- ZnBeS2 in Cm, bands: hse06, direction: fastest, kelvin: 300, field: 100, length: 50, mass: 0.23, alpha: 1.16: ensemble Monte Carlo (on r²SCAN's valleys corrected by HSE06, with an input set by hand) (remark: with an input chosen by hand) electron peak velocity v_peak 1.55 10⁷ cm/s, applied field needed to bring electrons to 90% of their highest drift velocity 130 kV/cm, drop in electron drift velocity from its peak to its value at twice the peak field 14 %, electron drift velocity at 100 kV/cm 1.27 10⁷ cm/s, average carrier energy for electrons under a 100 kV/cm applied field 0.077 eV, mean electron velocity over the first 50 nm of travel (E = 100 kV/cm) 1.20 10⁷ cm/s
- BiV2SbO8 in C2: r²SCAN G-modulus 19 GPa, elastic modulus (E) 43 GPa
- Zr6ReOs2 in I4/mcm: r²SCAN cell volume per atom 21 Å³/atom
- V7O12 in R-3: r²SCAN ΔE_f -2.7 eV per atom
- In5O2 in P-3m1: r²SCAN B_0 56 GPa
- B3 beryllium selenide, temperature: 300: r²SCAN+rVV10 lattice thermal conductivity along the most conductive direction at 300 K (BTE, r2SCAN) 105.37 W/m·K, r2SCAN-BTE orientationally averaged lattice thermal conductivity at 300 K in the isotopically pure limit 257.00 W/m·K, r2SCAN BTE 4ph share of heat-carrying phonon scattering at T = 300 K 8.0 %, r2SCAN BTE mean free path Λ_50 at 50% thermal conductivity accumulation at 300 K 131.4 nm, r2SCAN phonon thermal conductivity in the a direction at 300 K from Boltzmann transport theory 105.37 W/m·K, κ_ph(300 K) parallel to b from the Peierls–Boltzmann equation at the r²SCAN level 105.37 W/m·K
- PbPtS in P2_13, temperature: 300: Boltzmann equation in r²SCAN+rVV10 κ_l,avg (300 K, phonon BTE, r2SCAN) 9.85 W/m·K, lattice thermal conductivity along the least conductive direction at 300 K (BTE, r2SCAN) 9.85 W/m·K, κ_L,max/κ_L,min at 300 K (r2SCAN, BTE) 1.00, mean phonon Γ/ω at 300 K (r2SCAN BTE) 0.40 %, wave-like tunneling fraction of the lattice thermal conductivity at 300 K from the Boltzmann transport equation with r2SCAN 1.00 %
- FePt3Be2 in P4/mmm: r²SCAN ΔE_f -0.6 eV per atom
- RbNaCaI3Br in Pnma, temperature: 300: Boltzmann equation in r²SCAN average κ_L (r2SCAN, 300 K) 0.38 W/m·K, lattice thermal conductivity along the least conductive direction at 300 K (BTE, r2SCAN) 0.21 W/m·K, κ_L,max/κ_L,min at 300 K (r2SCAN, BTE) 3.02, mean phonon Γ/ω at 300 K (r2SCAN BTE) 6.50 %, wave-like tunneling fraction of the lattice thermal conductivity at 300 K from the Boltzmann transport equation with r2SCAN 31.00 %
- MgSb2(BF4)2F6 in R3: r²SCAN+rVV10 G-modulus 10 GPa, elastic modulus (E) 26 GPa
- 2H-YCuO2 in P63/mmc, temperature: 300: Boltzmann equation in r²SCAN+U directionally averaged κ_L at 300 K (BTE, r2SCAN+U) 23.37 W/m·K, lowest directional κ_L at 300 K (r²SCAN+U) 20.1 W/m·K, ratio of maximum to minimum directional lattice thermal conductivity at 300 K from the Boltzmann transport equation with r2SCAN+U 1.48, average phonon linewidth-to-frequency ratio at 300 K from the Boltzmann transport equation with r2SCAN+U 1.55 %, coherence fraction κ_C/κ_L at 300 K (r2SCAN+U, BTE) 0.66 %
- K2GeH2 in P-1: r²SCAN G-modulus 3 GPa, elastic modulus (E) 8 GPa
- LiTaFeGe in F-43m: r²SCAN+rVV10 cell volume per atom 12 Å³/atom
- BiCuSe2 in R-3m: r²SCANh computed smallest direct gap 1.28 eV, crystallographic density D_x 7.96 g cm⁻³, ΔE vs. competing phases 102 meV/atom
- L10 MnGa, (100) slab: r²SCAN specific surface energy 1.5 J m⁻²
- Cs2SnTe4 in Pnma: r²SCAN+rVV10 ΔE_f -0.8 eV per atom
- TiNb5 in P-3m1: r²SCAN+rVV10 ΔE_f 0.0 eV per atom
- Be3PoTe2 in Cmc2_1: Boltzmann equation in r²SCAN+rVV10 wave-like tunneling fraction of the lattice thermal conductivity at 300 K from the Boltzmann transport equation with r2SCAN 0.30 %, κ_L,max/κ_L,min at 300 K (r2SCAN, BTE) 1.22, lattice thermal conductivity along the least conductive direction at 300 K (BTE, r2SCAN) 24.94 W/m·K, mean phonon Γ/ω at 300 K (r2SCAN BTE) 0.32 %, r²SCAN+rVV10 κ_l,avg at T = 300 K 27.2 W/m·K
- Na2ZnSnO4 in I-4: r²SCAN+rVV10 ΔE_f -1.8 eV per atom
- Ti7N8 in Fm-3m: r²SCAN cell volume per atom 10 Å³/atom
- CdSnAsP in I2_12_12_1, (101) slab: r²SCAN+rVV10 specific surface energy 0.8 J m⁻²
- Ag2AuTaTe4 in P-42m: HSE computed E_g 1.7 eV
- Ir2Si in Fm-3m: r²SCAN net magnetization 0.0 μB per atom
- LiGaAl3P3Se2 in Cmc21: r²SCANh high-frequency dielectric constant 6.14, wavenumber of the lowest optical phonon at the Γ point 41 1/cm, maximum phonon frequency ω_max at Γ (with NAC) 492 1/cm
- Sr2Ag4Nb3O10 in Cmmm: r²SCAN+rVV10 cell volume per atom 14 Å³/atom
- AgCuO2 in I4_1/a: r²SCAN+U cell volume per atom 12 Å³/atom [observed: AgCuO2 (R-3m): volume = 12.39 Å³/atom (diffraction)]
- divanadium hydride in C2/m, (11-1) slab: r²SCAN specific surface energy 2.2 J m⁻²
- LuBiTeO6 in P2_12_12_1: r²SCAN cell volume per atom 13 Å³/atom
- zinc diarsenide in Pna2_1: r²SCAN crystallographic density D_x 5.11 g cm⁻³, ΔE vs. competing phases 6 meV/atom, cohesive energy E_c 2.62 eV per atom [observed: ZnAs2 (orthorhombic): density = 5.08 g/cm³]
- Ta9W in P4/mmm, spin-orbit: if heavy: Eliashberg theory (on r²SCAN's linear response, with PBEsol's spin-orbit correction) r2SCAN superconducting coherence length in the clean limit, including any spin-orbit correction 59 nm, superconducting gap variation across the Fermi surface (r2SCAN, SOC-corrected where applicable) 32 %, λ_ep⟨(ħω)²⟩ in r²SCAN, including any correction for spin–orbit coupling 178 meV²
- LaBiO4 in C2/c: r²SCAN crystallographic density D_x 7.67 g cm⁻³, ΔE vs. competing phases 18 meV/atom, cohesive energy E_c 5.09 eV per atom
- LaGdAl2O6 in R32: r²SCAN (remark: the magnetic order is undecided) net magnetization 0.7 μB per atom